AgSO4 (P-1) (-1.5% biaxial strain in the (010) plane) was studied in PBEsol, where its density of states within about 0.4 eV of the Fermi level equals 0.316 states/eV per atom, its energy relative to the unstrained cell equals 0.734 meV/atom and its mean in-plane stress, positive in tension equals -0.565 GPa.

Within LDA, HgCdZn$_2$S$_3$Se (Amm2) (+2.25% (100) biaxial strain) (remark: without LO-TO splitting) is found to have a top optical phonon of 309 cm⁻¹.

Mg2Sr (I41/amd) was studied in PBEsol+U, where its volume equals 30.5 Å³ per atom. When Mg2Sr (P63/mmc) is measured, the volume is 31.40 Å³/atom (diffraction).

MgFe$_2$O$_3$ (magnesium iron oxide) (C2/m) was studied in optB88-vdW (remark: not the ground state), where its calculated band gap equals 0.00 eV.

AlBAsSb (Pmm2) (+0.5% biaxial strain in the (001) plane) was studied in r2SCAN, where its lattice constant a equals 3.829 Å, its lattice constant b equals 3.878 Å, its lattice constant c equals 5.649 Å, its density equals 4.641 g/cm³, its mean distance to the nearest neighbour equals 2.305 Å and its shortest distance from As to its first shell of neighbours equals 2.232 Å.

Within r2SCAN+D3(BJ)-ATM, VCs$_2$OF$_5$ (I4mm) is found to have a volume of 19.8 Å³ per atom.

Within PET-OMAD-S (machine-learned potential), intermetallic Ta$_3$Mo$_5$ (Im$\bar{3}$m) is found to have a bulk modulus of 230 GPa.

intermetallic Sc$_4$PdNi$_2$Cu (R$\bar{3}$m) (+1% (10$\bar{1}$0) biaxial strain) was studied in r2SCAN, where its density of states within about 0.2 eV of the Fermi level equals 0.625 states/eV per atom, its energy relative to the unstrained cell equals 1.890 meV/atom and its mean in-plane stress, positive in tension equals 1.756 GPa.

Within PBEsol, Hf3TiRh2 (P4mm) (-2.25% biaxial strain in the (001) plane) is found to have a density of states within about 0.2 eV of the Fermi level of 0.621 states/eV per atom, an energy relative to the unstrained cell of 11.61 meV/atom and a mean in-plane stress, positive in tension of -4.690 GPa.

Within PET-OMat-S (machine-learned potential), CsNaHgS$_2$ (cesium sodium mercury sulfide) (I$\bar{4}$m2) is found to have a lowest optical phonon at the zone centre (negative if imaginary) of 32.74 cm⁻¹.

LaRh3Al2 (P6/mmm) was studied in PET-OMat-S (machine-learned potential), where its bulk modulus equals 131 GPa.

SrIr$_2$As$_2$ (strontium iridium arsenide) (I4/mmm) was studied in HSE06 (remark: doubtful: it includes the strain energy of another functional's geometry), where its energy of formation equals -0.76 eV per atom.